| Formula | Space group | System | experiment | Method | Remark | Result |
|---|---|---|---|---|---|---|
| Sr₂Mg₃O₅ | Immm, orthorhombic | +1.6% uniaxial strain along [001] | - | r2SCAN meta-GGA | - | maximum first-shell bond length around strontium 2.749 Å; average transverse strain -0.402 % |
| WAg | P4/nmm, tetragonal | - | - | r2SCAN meta-GGA | - | density of electronic states g(E) within roughly 0.2 eV on either side of the Fermi level 0.363 states/eV per atom |
| AlHfPtPd | F4̄3m, cubic | - | - | vdW-DF-cx | - | density of electronic states g(E) within roughly 0.2 eV on either side of the Fermi level 0.547 states/eV per atom; mean Fermi speed 5.043 10⁵ m/s |
| CsCaCO₃F | P6̄m2, hexagonal | on the lattice of CsSrCO3F | - | HSE06 hybrid DFT | - | calculated bandgap energy 5.85 eV |
| Cs₂Y₂MgZnSe₆ | Amm2, orthorhombic | - | - | DFT (PBEsol) | - | average ε∞ 5.426; mean long-wavelength refractive index 2.329 |
| Al5P2Sb3 | C2 | - | - | r2SCAN meta-GGA | doubtful | electron band mass 0.33 m0 |
| ordered Sn₀.₅Ge₀.₅Se | Cm, monoclinic | - | - | optPBE-vdW | - | enthalpy of mixing ΔH_mix from the I4/m end members GeSe and SnSe 7.058 meV per atom |
| CsLiTeCl₆ | P312, trigonal | at 2 GPa | - | r2SCAN meta-GGA | - | total (electronic + ionic) dielectric constant 8.3 |
| Ag₄Sc | I4/m, tetragonal | - | a = 6.574, c = 4.069 Å (diffraction) | r2SCAN meta-GGA | - | density ρ 8.922 g/cm3; avg. NN distance rNN 2.914 Å; lattice constant a 6.593 Å; c 4.079 Å; ⟨d⟩ from the Ag site to its 12 NNs 2.927 Å |
| Zn5Se2S2Te | Imm2 | - | - | DFT (PBEsol) | - | bulk elastic modulus 66 GPa |
| Cd₄HgZnSe₆ | P3m1, trigonal | - | - | DFT (PBEsol) | without LO-TO splitting | highest optical phonon frequency at Γ 219 cm^-1 |
| VZrS₃Te | P3m1, trigonal | on the lattice of HfZrS3Te | - | rVV10 | - | avg. NN distance rNN 2.575 Å; ⟨d⟩ from the V site to its 3 NNs 2.393 Å |